DFT results

sX-LDA gives Bi2CaO6Ti (R3, No. 146) a calculated largest Eg near the Fermi energy of 4.056 eV and a calculated energy of the lowest unoccupied state relative to the highest occupied state of 4.056 eV.
r2SCAN+rVV10 predicts that O9Sc4Sr3 (R3, No. 146) has a calculated largest Eg near the Fermi energy of 3.999 eV and a calculated energy of the lowest unoccupied state relative to the highest occupied state of 3.999 eV.
r2SCAN+D3(BJ) gives a neutral S-on-Cl antisite in AlSCl (P21/m) (48-atom cell) a calculated largest Eg near the Fermi energy of 2.357 eV.
Hartree-Fock gives an Al_Ga center in GaIn2N4Sc (C2/m, No. 12) (1 in 6) a calculated largest Eg near the Fermi energy of 9.340 eV and a calculated energy of the lowest unoccupied state relative to the highest occupied state of 9.340 eV.
RS-DDH gives a Ge_Sn center in HfO4Sn (P-421m, No. 113) (1 in 4) a calculated largest Eg near the Fermi energy of 4.991 eV and a calculated energy of the lowest unoccupied state relative to the highest occupied state of 4.991 eV.
r2SCAN0 gives a neutral N vacancy (3-fold site) in SrMg2WN4 (Pmn21) (32-atom cell) (remark: doubtful: a label or description may not fit the structure that was computed) a calculated largest Eg near the Fermi energy of 2.114 eV and a calculated energy of the lowest unoccupied state relative to the highest occupied state of 2.114 eV.
HSE06 gives Ti substituting for W in NiWO4 (P2/c) (1 in 4) (remark: not the ground state; doubtful) a calculated largest Eg near the Fermi energy of 1.460 eV. In experiments on NiWO4 (P2/c), the optical gap is 3.0 eV (from a Tauc plot that assumes an indirect gap, at room temperature, by optical absorption, on a platelet of compacted powder).
MS1 predicts that a Vac_O^0 center (site 3 of 9) in anhydrous phase B-type Ge5Mg14O24 (86-atom cell) has a calculated largest Eg near the Fermi energy of 3.011 eV and a calculated energy of the lowest unoccupied state relative to the highest occupied state of 3.011 eV.
HSE06 predicts that Ga substituting for Zn in Cd2Zn2Se3Te (C2) (25% Ga) has a calculated largest Eg near the Fermi energy of 1.164 eV and a calculated energy of the lowest unoccupied state relative to the highest occupied state of 0.000 eV.
HSE06@PBE predicts that La2LuO9Y3 (P3m1, No. 156) has a calculated largest Eg near the Fermi energy of 5.777 eV and a calculated energy of the lowest unoccupied state relative to the highest occupied state of 5.777 eV.
PBEsol predicts that a Mo_V center in MgO3V (Cmcm, No. 63) (1 in 6) has a calculated largest Eg near the Fermi energy of 2.555 eV and a calculated energy of the lowest unoccupied state relative to the highest occupied state of 0.623 eV.
AM05 gives Cd5Pb3S6Te2 (Cm, No. 8) a calculated largest Eg near the Fermi energy of 0.923 eV and a calculated energy of the lowest unoccupied state relative to the highest occupied state of 0.923 eV.
PBEsol gives a Vac_K^0 center (site 1 of 2) in I4InK2Na (P2/m, No. 10) (32-atom cell) a calculated largest Eg near the Fermi energy of 2.152 eV and a calculated energy of the lowest unoccupied state relative to the highest occupied state of 0.110 eV.
HSE06 predicts that Mo2S2SeTe (R3m) has a calculated largest Eg near the Fermi energy of 0.879 eV and a calculated energy of the lowest unoccupied state relative to the highest occupied state of 0.879 eV.
BLYP gives Ru substituting for Ga in rhombohedral LaGaO3 (R-3c) (1 in 8) a calculated largest Eg near the Fermi energy of 1.784 eV and a calculated energy of the lowest unoccupied state relative to the highest occupied state of 0.000 eV. In experiments on undoped LaGaO3 (orthorhombic perovskite, Pnma), the band gap is 4.4 eV.
HSE06 gives a two-dimensional crystal of PtSe4 a calculated largest Eg near the Fermi energy of 0.245 eV and a calculated energy of the lowest unoccupied state relative to the highest occupied state of 0.245 eV.